Calculated properties

Experimentally, BaIn2O4 (P21/c) has a band gap of 2.8 eV (monoclinic, powder, diffuse reflectance). Within G₀W₀@r²SCAN, plus r²SCAN's shift by spin-orbit coupling, BaIn2O4 (space group P2_1/c) (at the r2SCAN geometry) is found to have a calculated band gap of 3.09 eV.
perovskite GdMnO3 was studied in B3LYP, where its spin moment of Gd equals 6.86 μB and its spin moment of Mn equals 3.27 μB.
Experimentally, HgCl2 (Pnma) has a band gap of 4.4 eV. Within G₀W₀@HSE06, HgCl2 (space group Pnma) (r2SCAN+rVV10 optimized structure) is found to have a calculated least direct gap of 5.52 eV.
When Li2ZrO3 (C2/c) is measured, the formation enthalpy is -1777 kJ/mol (298.15 K, isoperibol solution calorimetry). Within optB88-vdW, m-Li2ZrO3 is found to have a formation energy of -3.00 eV per atom.
Within HSE06, corrected for spin-orbit coupling, CsYTe3O8 (space group R-3) is found to have a calculated band gap of 4.66 eV.
Within G₀W₀@r²SCAN, ZnWO4 (space group P2/c) (at the r2SCAN geometry) is found to have a calculated band gap of 4.67 eV.
As measured, V3Ge (Pm-3n) has a formation enthalpy of -141.2 kJ/mol (cubic, 298 K). Within PET-OMat (a learned potential that was trained on PBE), at its own relaxed structure and not DFT's, A15 V3Ge (space group Pm-3n) is found to have a formation energy of -0.33 eV per atom.
As measured, K2Hg(CN)4 (Fd-3m) has a = 12.76 Å (spinel). K2Hg(CN)4 (space group Fd-3m) was studied in r²SCAN+rVV10, where its lattice constant a equals 12.714 Å.
Re2C (space group P6_3/mmc) was studied in BEEF-vdW, where its elastic constant C33 equals 926 GPa, its elastic constant C44 equals 248 GPa and its elastic constant C66 equals 250 GPa.
Within PBE0, Cu3SbSe4 (space group I-42m) is found to have an elastic constant C33 of 82.3 GPa, an elastic constant C44 of 36.3 GPa and an elastic constant C66 of 36.3 GPa.
Within LAK, orthorhombic BaBr2 (space group Pnma) is found to have a calculated band gap of 4.88 eV.
Within optB86b-vdW, CeS (space group Fm-3m) is found to have an isotropic shear modulus of 54.1 GPa, an isotropic Young's modulus of 136 GPa, an isotropic Poisson's ratio of 0.258, an elastic constant C11 of 257 GPa, an elastic constant C12 of 12.1 GPa and an elastic constant C13 of 12.1 GPa.
When Ni3Si (Pm-3m) is measured, the Young's modulus is 139.3 GPa. Within r²SCAN+D4, Ni3Si (space group Pm-3m) is found to have an isotropic shear modulus of 121 GPa, an isotropic Young's modulus of 312 GPa, an isotropic Poisson's ratio of 0.290, an elastic constant C11 of 359 GPa, an elastic constant C12 of 193 GPa and an elastic constant C13 of 193 GPa.
In the lab, KEuGeS4 (P21) shows a volume of 25.33 Å³/atom (167 K, diffraction). Within HSE06+D3, KEuGeS4 (space group P2_1) is found to have a volume of 24.3 Å³ per atom.
As measured, AgBiP2S6 (P-1) has a volume of 21.67 Å³/atom (293 K, diffraction). AgBiP2S6 (space group P-1) was studied in revPBE (remark: it relaxed far from the starting structure), where its volume equals 33.4 Å³ per atom.
Within GGA-PBE, Ba3NiTa2O9 (space group P-3m1) (remark: of the electrons alone, at long wavelengths) is found to have a refractive index of 2.32 and a birefringence of 0.00805.
MgCu2-type GdAl2 was studied in r²SCAN+rVV10, where its formation energy equals -0.58 eV per atom.
Experimentally, BiO(IO3) (Pca21) has a = 5.658, b = 11.039, c = 5.748 Å (296 K, diffraction, on the paper's own axes). BiO(IO3) (space group Pca21) was studied in r²SCAN+D4, where its lattice constant a equals 5.633 Å, its lattice constant b equals 11.053 Å and its lattice constant c equals 5.714 Å.
In the lab, BaMn2P2 (I4/mmm) shows an ordered moment of 4.2 μB (ThCr2Si2-type tetragonal, powder, for Mn, neutron diffraction). BaMn2P2 (space group I4/mmm) was studied in vdW-DF3-opt2, where its spin moment of Mn equals 1.43 μB.
hemimorphite (Zn4Si2O7(OH)2·H2O) was studied in r²SCAN0, where its calculated band gap equals 6.36 eV.
Measurements on NiFe2O4 (Fd-3m) find an ordered moment of 4.73 μB (for Fe, octahedral site, neutron diffraction). Measurements on NiFe2O4 (inverse spinel, Fd-3m) find an ordered moment of 2.22 μB (for Ni, octahedral B site, neutron diffraction). inverse spinel NiFe2O4 (space group Imma) was studied in PBE0, where its spin moment of Ni equals 1.67 μB and its spin moment of Fe equals 4.00 μB.
Measurements on InBr3 (C2/m) find a volume of 30.33 Å³/atom (diffraction). InBr3 (space group C2/m) was studied in rev-vdW-DF2, where its volume equals 31.4 Å³ per atom.
Experimentally, MnF2 (P42/mnm) has a highest zone-centre phonon of 476 cm⁻¹ (polarized Raman scattering at room temperature). Within B3LYP, rutile-type MnF2 (remark: without LO-TO splitting) is found to have a highest zone-center phonon of 463 cm⁻¹.
Within GGA-PBE, BiSbTeSe2 (space group R3m) is found to have a volume of 32.1 Å³ per atom.
Within GGA-PBE, K3Ta2AsSe11 (space group Cc) is found to have a formation energy of -0.73 eV per atom.
Experiment gives TbB4 (P4/mbm) a = 7.13 Å (tetragonal). TbB4 (space group P4/mbm) was studied in RPBE, where its lattice constant a equals 7.163 Å and its lattice constant c equals 4.061 Å.
1T-PtS2 (space group P-3m1) was studied in r²SCAN+rVV10 (remark: the highest of several in any direction), where its LO phonon at Γ equals 344 cm⁻¹.
Experiment gives Tl2Cu2SnS4 (Ibam) a volume of 22.58 Å³/atom (175 K, diffraction). Within BLYP, Tl2Cu2SnS4 (space group Ibam) is found to have a volume of 26.1 Å³ per atom.
Experimentally, TbInO3 (P63cm) has a = 6.309, c = 12.307 Å (273 K, diffraction). h-TbInO3 was studied in revPBE, where its lattice constant a equals 6.420 Å and its lattice constant c equals 12.451 Å.
In experiments on MgMoO4 (C2/m), the band gap is 4.97 eV (single crystal, optical absorption edge). wolframite-type MgMoO4 (space group P2/c) was studied in PBE+U, where its calculated band gap equals 2.64 eV.
Experimentally, Sr2YNbO6 (P21/c) has a volume of 14.05 Å³/atom (293 K, diffraction). double perovskite Sr2YNbO6 was studied in HSEsol, where its volume equals 13.7 Å³ per atom.
tetragonal TlInTe2 (space group I4/mcm) was studied in LAK, where its formation energy equals -0.53 eV per atom.